YRu2Si2 in Fmmm; MACE-MPA-0 (machine-learned potential); atomic volume: 17.0 Å^3/atom
tetragonal hafnium ruthenium boride HfRu2B2 in I4/mmm, No. 139, under 12 GPa; r²SCAN-L; atomic volume: 11.6 Å^3/atom
monoclinic intermetallic Ca3Mg3Ag5Au in Cm, No. 8; DFT-HSE06; atomic volume: 23.4 Å^3/atom
Y3CuO6 in P2/m; DFT-PBEsol; atomic volume: 12.4 Å^3/atom
trigonal barium yttrium palladium phosphide BaYPd2P2 in P-3m1, No. 164; revTPSS; atomic volume: 21.1 Å^3/atom
hexagonal intermetallic TaAl3 in P6_3/mmc, No. 194; PET-OMat-S (machine-learned potential); atomic volume: 16.1 Å^3/atom [lab value: TaAl3 (I4/mmm): volume = 15.75 Å³/atom (293 K, diffraction)]
tetragonal hafnium palladium nickel germanide HfPdNi2Ge2 in P4mm, No. 99, (001) biaxial strain, ε = +3%; PET-OMat-S (machine-learned potential); atomic volume: 15.3 Å^3/atom
Cu2Ga2STe3 in C2; PET-MAD-S 1.6 (machine-learned potential); atomic volume: 24.9 Å^3/atom
monoclinic intermetallic WMo5 in C2/m, No. 12; EAM (force field); atomic volume: 15.7 Å^3/atom
tetragonal Rb2AsF5 in I4mm, No. 107; DFT-HSE06; atomic volume: 20.3 Å^3/atom
orthorhombic InCd2KSe2S2 in Fmm2, No. 42; rMS-RPBEl (remark: doubtful: it relaxed to a cell whose proportions differ from the given one's by over 8%); atomic volume: 30.7 Å^3/atom
BaPb3O4 in I4mm, +0.75% uniaxial strain along [100]; SevenNet-0 (machine-learned potential); atomic volume: 21.4 Å^3/atom
tetragonal copper zinc tin sulfide Cu2ZnSnS4 in I-4, No. 82, (001) biaxial strain, ε = +1.2%; r²SCAN+SOC; atomic volume: 20.0 Å^3/atom [lab value: unstrained Cu2ZnSnS4 (I-4): volume = 20.02 Å³/atom (293 K, diffraction)]
tetragonal lanthanum titanium zinc germanide LaTiZnGe2 in I-4m2, No. 119; DFT (LDA); atomic volume: 19.2 Å^3/atom
NbCrMo in Imma; SevenNet-0 (machine-learned potential); atomic volume: 15.5 Å^3/atom
tetragonal vanadium selenide V2Se in P4/nmm, No. 129; rVV10; atomic volume: 16.4 Å^3/atom
monoclinic indium telluride In2Te5 in C2/m, No. 12, under uniaxial strain of +0.75% in the [010] direction; DFT (LDA); atomic volume: 31.7 Å^3/atom [lab value: unstrained In2Te5 (C2/c): volume = 35.19 Å³/atom (diffraction)]
cubic copper germanide Cu3Ge in Pm-3m, No. 221; DFT-PBEsol; atomic volume: 12.2 Å^3/atom
monoclinic AgCu2SbTe4 in C2/m, No. 12; DFT-PBEsol; atomic volume: 24.5 Å^3/atom
monoclinic intermetallic BaCaSr2Au8 in C2/m, No. 12; PET-OMat-S (machine-learned potential); atomic volume: 26.4 Å^3/atom
tetragonal Co4CuFeSc2C2 in I4/mmm, No. 139, under 2 GPa; SevenNet-l3i5 (machine-learned potential); atomic volume: 11.2 Å^3/atom
cubic indium aluminum arsenide InAl3As4 in P-43m, No. 215, under uniaxial strain of -0.8% in the [001] direction; PET-MAD-S 1.6 (machine-learned potential); atomic volume: 24.1 Å^3/atom
orthorhombic La2S2Se in Immm, No. 71; DFT-r2SCAN; atomic volume: 33.3 Å^3/atom
orthorhombic scandium aluminum carbide Sc3AlC in Cmmm, No. 65; DFT-PBEsol; atomic volume: 17.9 Å^3/atom